Computed values

Q: What does SCAN give for trigonal PbSnBi2 intermetallic in P3m1?
A: The density of states within about 0.2 eV of the Fermi level is 0.272 states/eV per atom.

Q: What does DFT-PBE give for trigonal InGa2Al3Sb6 (indium gallium aluminum antimonide) in P31m (-3.6% axial strain in the [0001] direction)?
A: The calculated band gap is 0.20 eV.

Task: estimate the DFT-PBEsol result for tetragonal ordered Cs0.5Na0.5PbCl3 in P4/mmm.
Answer: hole mass (harmonic mean over directions) 0.183 m_e

Task: estimate the PBE+D3(BJ) result for trigonal HfSTe in P3m1 (-1% axial strain in the [11-20] direction).
Answer: density of states within about 0.2 eV of the Fermi level 0.242 states/eV per atom, mean Fermi velocity 4.040 10⁵ m/s, energy relative to the unstrained cell 0.778 meV/atom and uniaxial stress, positive in tension -0.836 GPa

Q: What does PET-MAD-S 1.6 (machine-learned potential) give for orthorhombic CuGaSeTe in I212121?
A: The lowest optical phonon at the zone centre (negative if imaginary) is 56.51 cm⁻¹.

Task: estimate the r²SCAN+rVV10 result for tetragonal Mn2FeNi9 intermetallic in P4/mmm (remark: doubtful: it includes the strain energy of another functional's geometry).
Answer: formation energy -0.19 eV/atom

Task: estimate the DFT (r2SCAN) result for AlPO4 in I-4 (-2.25% biaxial strain in the (001) plane).
Answer: volume 14.8 Å³/atom
Experimentally, unstrained AlPO4 (I-4) has a volume of 12.94 Å³/atom (diffraction).

Task: estimate the DFT-PBEsol result for Ni2GeSi in Pmc21 (+3% biaxial strain in the (010) plane).
Answer: longest distance from Ge to its first shell of neighbours 2.463 Å and strain normal to the (010) plane -3.429 %

Task: estimate the DFT-PBE result for hexagonal MoHf2C3 (molybdenum hafnium carbide) in P63mc (+1.5% axial strain in the [11-20] direction).
Answer: density of states within about 0.4 eV of the Fermi level 0.653 states/eV per atom

Q: What does vdW-DF give for tetragonal La2CoHfO6 (lanthanum cobalt hafnium oxide) in P4/mmm (remark: doubtful)?
A: The magnetic moment is 0.09 μB/atom.

Q: What does PBE+D3(BJ) give for trigonal Te in P3221?
A: The lattice constant a is 4.314 Å, the lattice constant c is 5.968 Å, the density is 6.609 g/cm³ and the mean distance to the nearest neighbour is 2.916 Å.
Experimentally, it has a = 4.457, c = 5.927 Å (hexagonal) and a density of 6.25 g/cm³ (hexagonal-rhombohedral).

Q: What does DFT-PBEsol give for LiBiO3 in R-3c (on the lattice of LiNbO3) (remark: without LO-TO splitting)?
A: The highest zone-center phonon is 736 cm-1.

Task: estimate the SevenNet-0 (machine-learned potential) result for MgAl in P2/m (-0.5% uniaxial strain along [001]).
Answer: volume 19.7 Å³/atom

Q: What does PW91 give for tetragonal CHfN2Zr2 in I4mm?
A: The volume is 12.4 Å³/atom.

Q: What does WC give for HfSiC2 in R3m (remark: doubtful: it includes the strain energy of another functional's geometry)?
A: The formation energy is -0.04 eV/atom.

Task: estimate the DFT-PBE result for VFeCoGe in F-43m (-1.5% uniaxial strain along [111]).
Answer: density of states within about 0.2 eV of the Fermi level 0.501 states/eV per atom, mean Fermi velocity 1.928 10⁵ m/s, spin polarisation near the Fermi level 83.38 %, largest spin moment on one atom 1.077 μB, energy relative to the unstrained cell 2.594 meV/atom and uniaxial stress, positive in tension -4.517 GPa

Q: What does DFT (r2SCAN) give for cubic TlBr (thallium bromide) in F-43m?
A: The calculated band gap is 3.19 eV.
In the lab, TlBr (CsCl type, Pm-3m) shows a band gap of 2.68 eV (indirect).

Task: estimate the PET-MAD-S 1.6 (machine-learned potential) result for Y2InN3 in P-3m1 (remark: without LO-TO splitting).
Answer: highest zone-center phonon 575 cm-1

Q: What does DFT-PBE give for cubic CdSe in F-43m?
A: The density is 5.328 g/cm³, the mean distance to the nearest neighbour is 2.686 Å, the lattice constant a is 6.202 Å and the mean distance from the Se site to its 4 nearest neighbours is 2.686 Å.
As measured, CdSe (F-43m) has a density of 5.74 g/cm³ (zincblende, 300 K) and a = 6.05 Å (cubic, 300 K).

Task: estimate the PET-OMat-S (machine-learned potential) result for CuInSe2 in P-4m2 (+1% biaxial strain in the (001) plane).
Answer: energy relative to the unstrained cell 0.947 meV/atom and mean in-plane stress, positive in tension 0.591 GPa

Q: What does DFT (r2SCAN) give for rhombohedral Rh5PtB6 (rhodium platinum boride) in R32 (-1% biaxial strain parallel to (0001)) (remark: doubtful)?
A: The density of states within about 0.4 eV of the Fermi level is 0.221 states/eV per atom.

Q: What does DFT (r2SCAN) give for TiTaAl6 in P4/mmm (+1% biaxial strain in the (001) plane, other dimensions held)?
A: The density of states within about 0.2 eV of the Fermi level is 0.274 states/eV per atom.

Task: estimate the PET-OMat-S (machine-learned potential) result for monoclinic NbCrP8 (niobium chromium phosphide) in C2 (remark: without LO-TO splitting).
Answer: highest zone-center phonon 489 cm-1

Q: What does HSE06@PBE give for monoclinic ordered Ge1.5Si1.5N4 in Cc (+1.2% biaxial strain parallel to (001))?
A: The calculated band gap is 4.42 eV.